Computed values

When Sr3P2 (tristrontium diphosphide) (space group I-42d) is calculated with DFT-HSE06, the calculated electronic band gap is 0.66 eV. We ran DFT-r2SCAN on Ag5 Sr1 (space group P6/mmm) and found that its cell volume per atom is 21.6 Å³/atom. In experiments on it, the volume is 21.47 Å³/atom (diffraction). We ran DFT-HSE06 on Ca2Pt3O8 (space group R-3m) and found that its calculated smallest valence-to-conduction band separation at the same k-point is 3.08 eV. When a 4H-zinc(II) sulfide(10-10) slab is calculated with DFT-r2SCAN, the surface energy γ is 0.64 J/m². When Ca2 O8 Sn3 (space group C2/m) is calculated with r2SCAN with the gap of HSE06, with independent particles, the imaginary refractive index k of the film at 248 nm is 0.08 and the film n at 248 nm is 2.11. We ran DFT-r2SCAN on MgCr2S4 (magnesium thiochromite) (space group Fd-3m) and found that its density is 3.23 g/cm3, its decomposition energy (negative if stable) is -23 meV/atom and its E_coh is 4.18 eV per atom. We ran DFT-r2SCAN on Co2 Ge2 N1 Sr2 (space group C2/m) and found that its cell volume per atom is 18.8 Å³/atom. When Al2 C1 O1 Ti4 (space group P-3m1) is calculated with Boltzmann equation in r2SCAN, the mode-averaged phonon linewidth normalized by frequency at 300 K with the r2SCAN meta-GGA is 0.5 %. When O8 Pb1 Sn3 (space group P3_221) (start: HSE06) is calculated with G0W0 from HSE06 (with r2SCAN's spin-orbit coupling added), the min. Eg^dir (G0W0+SOC, HSE06 start) is 3.59 eV and the G0W0+SOC offset of the lowest direct gap above the band gap (HSE06 starting point) is 0.00 eV. When Cu3TaTe3S (space group R3m) is calculated with HSE06+D3, the cell volume per atom is 23.4 Å³/atom. We ran r2SCAN, with independent particles on N2 Sc1 Ti1 (space group R-3m) and found that its imaginary refractive index k of the film at 193 nm is 1.90, its film n at 193 nm is 2.40 and its thickness for OD 3 at 193 nm is 55 nm. We ran HSEsol on Al2 O4 Sn1 (space group Ama2) and found that its formation energy from the elements is -2.59 eV per atom. When the (40-1) surface of Pd5Te2 (space group C2/m) is calculated with r2SCAN+rVV10, the surface energy γ is 1.01 J/m². We ran AMSET without the carriers' screening of phonons (r2SCAN's bands fitted to HSE06's, with spin-orbit coupling) on NaTlTe (space group P4/nmm) and found that its relative contribution of polar optical phonons to hole scattering in the pure crystal at 600 K is 90 %, its AMSET peak σS² along the most favorable axis divided by σS² along the least favorable axis at equal p-type doping and 600 K is 9.0, its doping-optimised p-type AMSET power factor along the most favourable axis at 600 K is 28.1 μW/(cm K²), its electrical conductivity σ computed with AMSET for 10¹⁹ cm⁻³ hole doping at 600 K is 18 S/cm and its μh (p = 10¹⁹ cm⁻³, 600 K, AMSET) is 11 cm²/(V s). We ran DFT-r2SCAN on weberite-type La3TaO7 (space group Cmcm) and found that its net magnetization is 0.00 μ_B/atom. We ran DFT-r2SCAN on a Ca1 Gd1 Hg2(331) slab (space group Fm-3m) and found that its surface energy γ is 0.87 J/m². When Mg3Te2Se (space group Cc) is calculated with at 0 K, r2SCAN+rVV10, the largest clamped electro-optic coefficient is 0.99 pm/V, the clamped n³r along the optimal direction is 10.4 pm/V and the maximum clamped n³r/ε (ε along the applied field) is 1.46 pm/V. We ran DFT-r2SCAN on As5 La1 Th4 (space group C2/m) and found that its formation energy from the elements is -1.66 eV per atom. When Ga1 Ge1 Mn1 (space group P4/nmm) is calculated with DFT-r2SCAN, the largest atom-resolved magnetic moment is 3.42 Bohr magnetons, the μ_0M_s is 0.00 T, the magnitude of the spin polarisation P at the Fermi energy is 0.00 % and the energy of the lowest non-ferromagnetic order relative to the ferromagnetic state is -18 meV per magnetic atom. Experiment gives it an ordered moment of 1.66 μB (Cu2Sb type, for Mn, M(I) site) and a saturation magnetisation of 0.417 T (293 K). We ran DFT-HSE06 on K1 Li1 O4 Zn3 (space group Cm) (remark: or more) and found that its min[E_CB2(k) − E_CB1(k)] for k near the CBM (HSE06) is 3 eV. When Ca3 O7 Ti2 (space group Cmc2_1) is calculated with r2SCANh, the net magnetization is 0.00 μ_B/atom. When Sr2Ta2O7 (strontium pyrotantalate) (space group Cmcm) is calculated with DFT-HSE06, the calculated electronic band gap is 4.46 eV. Measurements on it find a band gap of 4.55 eV (powder). When Cd2 Mg1 O3 (space group P-3m1) is calculated with DFT-HSE06, the calculated smallest valence-to-conduction band separation at the same k-point is 2.11 eV, the density is 6.97 g/cm3 and the decomposition energy (negative if stable) is 53 meV/atom. When M'-YTaO4 (space group P2/c) is calculated with DFT-r2SCAN, the density is 7.53 g/cm3, the decomposition energy (negative if stable) is -67 meV/atom and the E_coh is 7.47 eV per atom. In the lab, YTaO4 (M' monoclinic, P2/c) shows a density of 7.55 g/cm³ (lightly doped phosphor).